Computed values

PdAu3 (I4/mmm) by r2SCAN meta-GGA => heat of formation -0.09 eV per atom [observed: PdAu3 (alloy, Fm-3m): formation enthalpy -32 kJ/mol (298 K, direct reaction calorimetry)]